First-principles data

In the lab, SnS2 (berndtite, P-3m1) shows a density of 4.5 g/cm³ (synthetic). We ran PBE+D3(BJ) on tetragonal tin sulfide SnS2 (I-42d, #122) and found that its theoretical density is 3.825 g cm⁻³, its average nearest-neighbour interatomic distance is 2.422 Å, its unit-cell parameter a is 5.503 Å, its c-axis length is 10.48 Å and its minimum nearest-neighbour distance for Sn is 2.422 Å. Experimentally, Sb (Pm-3m) has a volume of 31.55 Å³/atom (diffraction). We ran r²SCAN+rVV10 on cubic Sb (Pm-3m, #221) and found that its volume is 29.2 Å^3/atom. We ran GGA-PBEsol on triclinic Al2GaInS5O (P1, #1) (+3% biaxial strain in the (001) plane) (remark: doubtful) and found that its harmonic mean of the directional hole effective masses is 1.003 m0. We ran PET-OMat-S (machine-learned potential) on tetragonal GeSn2 (I-4m2, #119) (remark: without LO-TO splitting) and found that its maximum zone-center phonon frequency (no LO-TO splitting) is 210 cm^-1. When monoclinic ordered Sn0.5Si0.5O2 (P21/c, #14) (at 5 GPa) is calculated with rigid-ion Morse (force field), the volume is 9.9 Å^3/atom. When GaP0.8As0.2 (alloy, F-43m) is measured, the smallest direct gap is 2.44 eV (polycrystal, 1e+17 carriers per cm³, 300 K, electroreflectance). When tetragonal ordered GaP0.8As0.2 (I-4m2, #119) is calculated with PBEsol+D3(BJ), the calculated smallest direct gap is 1.158 eV. We ran MACE-MPA-0 (machine-learned potential) on Ti2W2RuCu3 (I4mm) (remark: without LO-TO splitting) and found that its maximum zone-center phonon frequency (no LO-TO splitting) is 241 cm^-1. We ran SevenNet-0 (machine-learned potential) on orthorhombic tungsten platinum oxide WPtO4 (Cmmm, #65) (remark: doubtful: it relaxed to a cell whose proportions differ from the given one's by over 8%) and found that its volume is 11.8 Å^3/atom. We ran GGA-PBEsol on KTiS2 (R-3m) (-1.5% biaxial strain in the (11-20) plane) and found that its calculated band gap is 0.00 eV. We ran GGA-PBE on monoclinic ordered In0.5Ga0.25Al0.25N (Cm, #8) and found that its volume is 13.4 Å^3/atom. When trigonal Sn3S5Se (P3m1, #156) (at 0.5 GPa) is calculated with PBE+D3(BJ), the average electron effective mass is 0.35 m0. As measured, Fe (Fm-3m) has a volume of 11.58 Å³/atom (diffraction). When fcc Fe is calculated with LAK (remark: not the ground state; doubtful), the volume is 13.0 Å^3/atom.